According to DFT-PBEsol, AlRuCo₃Ti₃ in C222₁, #20 has a volume of 13 Å³/atom. According to PET-OMat-S (machine-learned potential), PdMn₂Cr in Fm3̄m, #225 has a volume of 14 Å³/atom. According to PET-MAD-S 1.6+D3(BJ) (machine-learned potential), C8H10N2 in P21/c (at 2 GPa) has a volume of 8 Å³/atom. In experiments on C8H10N2 (P21/c) at ambient pressure, the volume is 9.35 Å³/atom (295 K, diffraction). At the DFT (LDA) level, PuRh3 in Pm-3m shows a volume of 15 Å³/atom. Measurements on it find a volume of 16.51 Å³/atom (diffraction). At the HSE06+D3 level, RhTeCl in C2/m shows a volume of 23 Å³/atom. At the optB88-vdW level, C10H8Br2Cl2N2Pt in P-1 (at 1 GPa) shows a volume of 12 Å³/atom. Experimentally, C10H8Br2Cl2N2Pt (P-1) at ambient pressure has a volume of 13.07 Å³/atom (150 K, diffraction). At the rVV10 level, C₁₈H₈B₂N₄O₄ in P1̄, #2 (pressure: 1 GPa) shows a volume of 10 Å³/atom. As measured, C18H8B2N4O4 (P-1) at ambient pressure has a volume of 11.64 Å³/atom (173 K, diffraction). At the DFT-r2SCAN level, Al4NP2As in Pm shows a volume of 18 Å³/atom. According to optB88-vdW, InPS in C2/m has a volume of 26 Å³/atom. At the rSCAN level, AlAuV₂ in I4/mmm, #139 shows a volume of 14 Å³/atom. At the MACE-MPA-0 (machine-learned potential) level, TaHfBa₂O₆ in P4/mmm, #123 shows a volume of 15 Å³/atom. At the PET-OMAD-S+D3(BJ) (machine-learned potential) level, C₁₇H₂₂B₁₀ in P1̄, #2 (pressure: 0.5 GPa) shows a volume of 8 Å³/atom. In experiments on C17H22B10 (P-1) at ambient pressure, the volume is 9.63 Å³/atom (293 K, diffraction). According to DFT-HSE06, CoFe₂Mn in I4/mmm, #139 (remark: doubtful: it relaxed to a cell whose proportions differ from the given one's by over 8%) has a volume of 13 Å³/atom. According to DFT-PBEsol, BeP₂ (beryllium diphosphide) in P2₁/c, #14 (+0.5% biaxial strain parallel to (010)) has a volume of 16 Å³/atom. According to rev-vdW-DF2, FeMnSe₂ in P4̄m2, #115 (under uniaxial strain of -1.5% in the [001] direction) has a volume of 18 Å³/atom. According to DFT-PBEsol, CuKF₆ in R3̄, #148 (remark: doubtful: two programs disagree under PBEsol) has a volume of 14 Å³/atom. At the DFT-HSE06 level, MgNb2O6 in P-31m shows a volume of 12 Å³/atom. Measurements on MgNb2O6 (Pbcn) find a volume of 11.31 Å³/atom (diffraction). At the PET-OMAD-S (machine-learned potential) level, SnSi₅N₈ in I4̄, #82 shows a volume of 10 Å³/atom. According to SevenNet-l3i5 (machine-learned potential), VTaGe in I4/mmm, #139 has a volume of 15 Å³/atom. According to DFT-r2SCAN, AuIn2 in Pnma (-1.6% biaxial strain in the (100) plane) has a volume of 22 Å³/atom. When unstrained AuIn2 (Fm-3m) is measured, the volume is 22.91 Å³/atom (diffraction). According to PET-OMat-S (machine-learned potential), Cu₂NiCoLa₂Si₄ in P4mm, #99 has a volume of 17 Å³/atom. At the DFT-PBEsol level, CaO₄ in C2/c, #15 shows a volume of 11 Å³/atom. According to PET-OMat-S (machine-learned potential), CrW2CN2 in I4/mmm has a volume of 10 Å³/atom. According to PBEsol+D4, Cs2AuH5 in I4mm has a volume of 21 Å³/atom. According to DFT (LDA), Ca2HfMoO6 in Fm-3m has a volume of 12 Å³/atom. According to r2SCAN+SOC, IrBa₂O₆ in Fm3̄m, #225 (+4.5% biaxial strain parallel to (110)) has a volume of 16 Å³/atom. At the PET-OMat-S (machine-learned potential) level, K2AgAuS2 in Ama2 shows a volume of 26 Å³/atom. At the DFT-r2SCAN level, Zr2FeNi9 in P4/mmm shows a volume of 12 Å³/atom. At the BEEF-vdW level, Al₈Co₂Ni₂W₃Ru in Fmmm, #69 shows a volume of 13 Å³/atom. According to HSE06+D3(BJ), C₈H₇BrO₂ in P1̄, #2 (pressure: 4 GPa) (remark: doubtful: the cell isn't fully relaxed) has a volume of 9 Å³/atom. In experiments on C8H7BrO2 (P-1) at ambient pressure, the volume is 10.70 Å³/atom (173 K, diffraction). According to DFT-PBEsol, GaSrBa₂O in P4/mmm, #123 has a volume of 29 Å³/atom. According to DFT-HSE06, Al₃Ru₄Nb in Cmmm, #65 (+0.8% biaxial strain parallel to (100)) has a volume of 14 Å³/atom.